[GW (G₀W₀@PBE)] rhombohedral AuScO₂ (space group R3̄m, No. 166), on the lattice of AgScO2: calculated band gap = 2.85 eV
[MS1] monoclinic La₃AsOS₂ (space group C2/m, No. 12): calculated band gap = 0.67 eV
[GGA-PBEsol] monoclinic MgSn₅Se₆ (space group C2/m, No. 12), +3.6% shear strain between [100] and [010]: calculated band gap = 0.00 eV
[SOGGA11-X] monoclinic MgBePbSiAs₄ (space group C2, No. 5): calculated band gap = 2.35 eV
[HSE] stannite Cu2CdSiTe4 (space group I-42m), -4.5% biaxial strain in the (100) plane, other dimensions held: calculated band gap = 1.38 eV
[HSE] cubic Ga₄As₃N (space group Pm3̄m, No. 221): calculated band gap = 0.00 eV
[HSE] trigonal Zn₃Ga₃Si₂TaO₁₄ (space group P321, No. 150): calculated band gap = 4.44 eV
[HSE] β-Zr: calculated band gap = 0.00 eV; vs measured: band gap 0 eV (β (bcc), metallic, no gap)
[HSE] monoclinic Ag₂SiSe₃ (space group Cc, No. 9), at 6 GPa: calculated band gap = 2.17 eV
[r²SCAN] orthorhombic MgIr₂C₆ (space group Cmmm, No. 65): calculated band gap = 0.00 eV
[OFR2] AsTe (space group Fm-3m), -1% uniaxial strain along [001]: calculated band gap = 0.00 eV
[AM05] monoclinic Zr₂SiGe₃ (space group C2, No. 5): calculated band gap = 0.00 eV
[BLYP] trigonal CsKTeF₆ (space group P312, No. 149): calculated band gap = 4.25 eV
[GGA-PBEsol] cubic BaSnF₆ (space group Fm3̄m, No. 225), +0.8% biaxial strain in the (111) plane: calculated band gap = 5.87 eV
[LAK] cubic CuCr₅Se₈ (space group F4̄3m, No. 216), +2.4% biaxial strain in the (001) plane: calculated band gap = 0.00 eV
[PBEsol+DMFT] ScRhPb (space group Pnma): calculated band gap = 0.00 eV
[rMS-RPBEl] orthorhombic Zr₂Te (space group Cmcm, No. 63): calculated band gap = 0.00 eV
[HSE] monoclinic Li₂MgZrSeS₃ (space group Pm, No. 6): calculated band gap = 1.44 eV
[HSE] tetragonal Ba₂RuMgN (space group P4/mmm, No. 123): calculated band gap = 0.00 eV
[DD-PBE0] monoclinic C₈H₃₂B₆CrO₂ (space group P2₁/c, No. 14), at 1.5 GPa (remark: not the ground state; doubtful: the cells may be in different spin or electronic states, so their differences needn't come from the stated change): calculated band gap = 5.35 eV
[GGA-PBEsol] orthorhombic AgAuIn₈ (space group C222, No. 21): calculated band gap = 0.00 eV
[r²SCAN] orthorhombic Ba₄Ga₃Pb (space group Pmm2, No. 25), on the lattice of Ba4Ga3Ge: calculated band gap = 0.00 eV
[GLLB-SC] orthorhombic AgAlO₂ (space group Pna2₁, No. 33), +1% biaxial strain in the (001) plane: calculated band gap = 2.36 eV; vs measured: unstrained AgAlO2 (Pna21): band gap 2.95 eV (powder)
[HSE] tetragonal Mn₂FeCoC₄ (space group I4̄, No. 82): calculated band gap = 0.00 eV